DFT results

At the DFT (PBE) level, Ti3V2Ir2Ge [P-4m2] shows an atomic volume of 14.8 Å³/atom.
According to r2SCAN+D4, NSO3F3 [P1] has an atomic volume of 13.8 Å³/atom.
According to DFT (PBE), defect chalcopyrite Al2HgSe4 [I-4] has an atomic volume of 26.9 Å³/atom. Experimentally, it has a volume of 24.99 Å³/atom (diffraction).
According to r2SCAN+rVV10, Nb2SeI6 [P-1] has an atomic volume of 35.6 Å³/atom.
According to r2SCAN meta-GGA, YLuSeF4 [R3m] has an atomic volume of 14.0 Å³/atom.
According to DFT (PBE), Li2Y3Mn2Te8 [P-3m1] has an atomic volume of 31.1 Å³/atom.
At the r2SCAN+U level, FeMnKO4 [P1] shows an atomic volume of 13.5 Å³/atom.
According to r2SCAN meta-GGA, RuScMg2O6 [P1] has an atomic volume of 10.8 Å³/atom.
According to HSEsol, NbNaSe2 [P63/mmc] has an atomic volume of 19.7 Å³/atom. When it is measured, the volume is 20.10 Å³/atom (diffraction).
At the r2SCAN meta-GGA level, Mn3KAsTe2 [Immm] shows an atomic volume of 29.2 Å³/atom.
At the r2SCAN meta-GGA level, Cr4CdCaTe8 [F-43m] shows an atomic volume of 29.7 Å³/atom.
According to r2SCAN+U, Fe2PbO4 [I-4] has an atomic volume of 16.5 Å³/atom.
According to r2SCAN meta-GGA, SnCdTl2Se4 [I-42m] has an atomic volume of 28.9 Å³/atom.
At the r2SCAN+rVV10 level, ScBiSe3 [C2/m] shows an atomic volume of 27.5 Å³/atom.
At the r2SCAN meta-GGA level, Mn2Be [I4/mcm] shows an atomic volume of 11.7 Å³/atom.
At the r2SCAN meta-GGA level, OsSc4Cl5 [C2/m] shows an atomic volume of 23.3 Å³/atom.
According to rev-vdW-DF2, TaBS4 [I41/amd] has an atomic volume of 17.3 Å³/atom.
At the r2SCAN meta-GGA level, TcCaO3 [Pm-3m] shows an atomic volume of 12.0 Å³/atom. Experiment gives TcCaO3 (Pnma) a volume of 11.53 Å³/atom (4 K, diffraction).
At the r2SCAN meta-GGA level, PtPaP [P-6m2] shows an atomic volume of 19.0 Å³/atom.
According to r2SCAN meta-GGA, Ga3NiS6 [P1] has an atomic volume of 21.4 Å³/atom.
According to r2SCAN+U, MnLiCs2O4 [Pmn21] has an atomic volume of 18.1 Å³/atom.
At the DFT (PBE) level, OsGdB2 [Pnma] shows an atomic volume of 12.7 Å³/atom.
According to r2SCAN meta-GGA, Ni4YLa [F-43m] has an atomic volume of 15.7 Å³/atom.
At the r2SCAN meta-GGA level, IrRhO4 [P21/c] shows an atomic volume of 10.5 Å³/atom.